Simulation summary

1. cubic LiMgPdSn [F-43m], (110) surface, d_slab = 6.8 Å: r²SCAN work function Φ 3.91 eV
2. hexagonal La₂PdSb₂ [P6₃mc], Pdᵢ×, periodic cell with 40 atoms: GGA-PBEsol average DOS within approximately ±0.4 eV of the Fermi level 0.268 states/eV per atom
3. trigonal KBaVF₆ [P3m1], Va_F× (site 1 of 2), 27-atom simulation cell, with respect to the elemental phases: r²SCAN E_f 5.60 eV
4. NbTe5 [Cmcm], neutral Te vacancy (6-fold site), 36-atom cell: r2SCAN+D3(BJ) average DOS within approximately ±0.4 eV of the Fermi level 0.374 states/eV per atom
5. Cs2ZrCl6 [Fm-3m], neutral Zr interstitial, 36-atom cell: r²SCAN (remark: doubtful: the moment doesn't fit the electron count, so bands are partly filled on this k-mesh) net spin magnetisation per cell 2.496 Bohr magnetons, highest spin magnetic moment among all atomic sites 1.320 Bohr magnetons
6. ScPt2Zn [P63/mmc], neutral Sc interstitial, 32-atom cell, from the pure elements: optB88-vdW (remark: doubtful: it includes the strain energy of another functional's geometry) E_f -1.07 eV
7. tetragonal Ta₂VO₆ [P4₂/mnm], Re_Ta, substitution level 1/8: r²SCAN (remark: not the ground state; doubtful: the run may have ended in a false, metastable or unconverged electronic or spin state) net spin magnetisation per cell 12 Bohr magnetons, highest spin magnetic moment among all atomic sites 2.157 Bohr magnetons
8. InGa2Sn [P4/nmm]: PET-OMat-S (machine-learned potential) formation enthalpy 0.02 eV atom⁻¹
9. CaHg, slab model of the (110) surface, thickness ≈ 10 Å, Zn substituted for the outermost Hg: DFT-LDA (remark: doubtful: the run may have ended in a false, metastable or unconverged electronic or spin state) work function Φ 3.24 eV
10. rhombohedral K₂SrCr₂O₈ [R-3m]: PET-OMAD-S (machine-learned potential) atomic volume 14.7 Å³ per atom
11. tetragonal La₂TiIr₄P₃ [P-4m2], Arᵢ×, periodic cell with 30 atoms: SG4 average DOS within approximately ±0.4 eV of the Fermi level 0.558 states/eV per atom
12. Mn2SiGe [P21]: GGA-PBEsol magnetic moment per atom 0.49 μB per atom [experimental value: MnSi0.5Ge0.5 (alloy, B20 cubic chiral, P213): saturation moment per atom = 0.5 μB (high-field magnetization)]
13. orthorhombic ZrMoGe [Pnma], (001) surface, d_slab = 16.6 Å: vdW-DF2 average DOS within approximately ±0.2 eV of the Fermi level 0.581 states/eV per atom
14. orthorhombic NbMo₂Pt [Ama2]: MACE-MPA-0 (machine-learned potential) G_VRH 87.55 GPa, E_Hill 232.9 GPa, Poisson's ratio from the Hill-averaged bulk and shear moduli 0.330, isotropic aggregate V_P 5.318 km s⁻¹, transverse acoustic velocity v_T in polycrystalline form 2.679 km s⁻¹, elastic Debye temperature θ_D 352.5 K
15. tetragonal V₅WRu₄ [P4/mmm], (110) surface, d_slab = 6.3 Å: BEEF-vdW (remark: doubtful: it includes the strain energy of another functional's geometry) surface energy σ 2.63 J m-2
16. Y5Ir2Ga [Fmmm]: DFT-LDA average DOS within approximately ±0.4 eV of the Fermi level 0.960 states/eV per atom
17. Na2CrMoO4 [P2/m], Sb substituting for Mo, 1 in 4: r2SCAN+rVV10 (remark: doubtful: the cells may be in different spin or electronic states, so their differences needn't come from the stated change) average DOS within approximately ±0.4 eV of the Fermi level 0.029 states/eV per atom, spin polarization near E_F 18.81 %, net spin magnetisation per cell 17 Bohr magnetons
18. MnP-type WP [Pnma], (010) surface, 6.5 Å film: r²SCAN mean nearest-neighbour (NN) spacing 2.362 Å, z_max − z_min of the slab's atomic positions 5.019 Å, smallest interatomic separation 2.315 Å
19. trigonal Ca₂PbI₆ [P-31m], atomically thin sheet, 2-layer slab: HSE06+D3 cleaving energy 0.12 J m-2
20. rhombohedral CdCN₂ [R-3m], (11-20) surface, d_slab = 8.8 Å: r²SCAN surface energy σ 0.58 J m-2
21. tetragonal Zr₃Fe₂Cu [P4/mmm]: WC calculated bandgap 0.00 eV
22. famatinite-type Cu₃AsSe₄, Ca_Cu (site 1 of 2), substitution level 1/12: BEEF-vdW (remark: doubtful: it includes the strain energy of another functional's geometry) substitution energy E_sub -2.67 eV
23. triclinic MgPd₃P [P-1], P_Pd× (site 1 of 3), periodic cell with 30 atoms: GGA-PBEsol average DOS within approximately ±0.4 eV of the Fermi level 0.389 states/eV per atom
24. cubic V₂W [Fd-3m]: PET-OMat-S (machine-learned potential) formation enthalpy -0.05 eV atom⁻¹